According to GAM, TaCo5 in Cmmm (spin polarisation off) (remark: doubtful: it includes the strain energy of another functional's geometry) has an energy relative to the ferromagnetically initialized state of 215.2 meV per Co atom.
At the BEEF-vdW level, VPO5 in P4/nmm (started as P4/nmm) shows a mean atomic volume of 12.7 Å³ per atom. When VPO5 (Pnma) is measured, the volume is 11.87 Å³/atom (diffraction).
According to PBEsol+DMFT, FeCoPt2 in P4/mmm (using the MoCoPt2 cell parameters) has a largest long-lived d-shell local moment in the paramagnetic state of 2.797 Bohr magnetons and a maximum short-time (τ = 0) d-shell moment of 2.967 Bohr magnetons.
According to PET-OMat-S (machine-learned potential), K2ZrF6 in P-62m has a mean atomic volume of 14.5 Å³ per atom. Experiment gives K2ZrF6 (Cmcm) a volume of 14.46 Å³/atom (diffraction).
At the SOGGA level, MgNiGe2 in Cmcm shows a DOS near EF (about ±0.2 eV) of 0.321 states/eV per atom.
At the HSE03 level, Sc2W in I4/mmm shows a DOS near EF (about ±0.2 eV) of 1.345 states/eV per atom and a mean magnitude of the group velocity on the Fermi surface of 3.380 10⁵ m/s.
According to EAM (force field), Pt2NiCo3 in C2/m has an arithmetic mean of the Voigt and Reuss shear moduli of 57.10 GPa, a VRH-averaged elastic modulus E of 156.4 GPa, an isotropic Poisson ratio (VRH) of 0.370, a polycrystalline longitudinal elastic wave velocity vl of 4.397 km/s, a transverse sound velocity vt of the polycrystalline aggregate of 2.000 km/s and a θD from elastic constants of 292.1 K.
According to HSE06, Ti2MoS4Se2 in P3m1 has a calculated band gap Eg of 0.00 eV.
According to PET-OMat-S (machine-learned potential), Rb2FeF5 in P4/mmm has a bulk elastic modulus of 22 GPa.
According to rev-vdW-DF2, InSbSeTe2 in R3m (under an applied pressure of 4 GPa) has an optical reflectance for 589 nm light of 63.08 %, an index of refraction n for 589 nm light of 4.498, an extinction coefficient κ (λ = 589 nm) of 4.301, an index of refraction n for 193 nm light of 1.366 and an extinction coefficient κ (λ = 193 nm) of 1.710.
At the MS-B86bl level, W2MoCo3 in Pmm2 (under an applied pressure of 1.5 GPa) shows a DOS near EF (about ±0.2 eV) of 1.103 states/eV per atom.
At the PET-OMAD-S (machine-learned potential) level, Zr2N2Te in Immm (remark: without LO-TO splitting) shows an ω_max(Γ) of 612 cm-1.